DFT results

When SrSe (NaCl structure, Fm-3m) at ambient pressure is measured, the smallest direct gap is 4.47 eV (2 K, at X). GW (G0W0@PBE) gives rock-salt strontium selenide in Fm-3m (at 6 GPa) a calculated minimum direct band gap of 3.783 eV. GW (G0W0@PBE) gives half-Heusler ZrCoAs a calculated minimum direct band gap of 2.152 eV. In experiments on CsH (Fm-3m), the band gap is 4.4 eV (at zero pressure). GW (G0W0@PBE) gives rock-salt cesium hydride in Fm-3m a calculated minimum direct band gap of 4.235 eV. In the lab, unstrained GaP (F-43m) shows a smallest direct gap of 2.78 eV (E0 end point of the alloy series). HSE06@PBE gives zinc-blende GaP in F-43m (-1.6% biaxial strain in the (001) plane) a calculated minimum direct band gap of 2.879 eV. Experiment gives CdF2 (Fm-3m) at ambient pressure a smallest direct gap of 8.7 eV. PBE0@PBE predicts that fluorite cadmium fluoride in Fm-3m (at 3 GPa) has a calculated minimum direct band gap of 6.508 eV. As measured, unstrained ZnS (2H, P63mc) has a band gap of 3.91 eV (2 K, gap at Gamma). PBEsol predicts that 2H-zinc sulfide (+2.4% uniaxial strain along [0001]) has a calculated minimum direct band gap of 2.002 eV. GFN1-xTB (tight binding) predicts that Ge2Si in I41/amd has a calculated minimum direct band gap of 0.376 eV. LDA predicts that RbLaO2 in R-3m (at 2.5 GPa) has a calculated minimum direct band gap of 3.022 eV. Experimentally, unstrained ZnSe (zincblende, F-43m) has a band gap of 2.82 eV (0 K). PBE predicts that sphalerite zinc selenide (+0.75% biaxial strain in the (001) plane) has a calculated minimum direct band gap of 1.112 eV. PBE0@PBE predicts that YGaN2 in P-4m2 (-3% biaxial strain in the (001) plane) has a calculated minimum direct band gap of 3.745 eV. WC gives sulvanite-type copper vanadium selenide a calculated minimum direct band gap of 1.210 eV. rSCAN gives Ga2InAs2Sb in I-4m2 (remark: doubtful: the gap is so narrow that the bands may be crossed or inverted) a calculated minimum direct band gap of 0.021 eV. HSEsol gives wolframite indium tantalate in P2/c a calculated minimum direct band gap of 5.403 eV. WC predicts that In2ScN3 in P-3m1 (on the lattice of In2AlN3) has a calculated minimum direct band gap of 1.593 eV. PBEsol predicts that rhombohedral aluminum carbide (at 4 GPa) has a calculated minimum direct band gap of 1.944 eV. GLLB-SC predicts that marcasite-type iron diselenide has a calculated minimum direct band gap of 1.552 eV.